DFT results

Crystal  Symmetry  System  Functional  Remark  Result  experiment
monoclinic SrMg3SnN4(010) surface  Cm  3.4 Å thick film  HSE06  -  calculated minimum vertical band gap 1.306 eV  -
CsRb3Ba4As2Sb2  I4mm  -  r2SCAN  -  enthalpy of mixing ΔH_mix from the P4mm end members Cs2Ba2AsSb and Rb2Ba2AsSb 0.784 meV/atom  -
Ag2PdF4  P21/c  (010) surface, 13.1 Å film  HSE06  -  calculated band gap 2.99 eV  -
triclinic Ta8Nb5(100) surface  P-1  15.7 Å thick film  MACE-MPA-0 (machine-learned potential)  -  surface energy σ 2.35 J/m²  -
tetragonal RhPt(110) surface  I41/amd  9.5 Å thick film  HSE12s  -  calculated band gap 0.00 eV  -
MgSeO4  I-4  V substituting for Se, 1 in 8  r2SCAN  -  substitution energy E_sub -3.94 eV  -
chalcopyrite CuBS2  -  -  PBEsol  -  calculated maximum gap around the Fermi energy 1.617 eV; calculated occupied-unoccupied gap 1.617 eV  band gap 3.61 eV (powder, UV-Vis diffuse reflectance)
Cu2NiO3  Pmmn  (100) surface, 5.9 Å film  HSE06  not the ground state; doubtful  IP 4.98 eV  -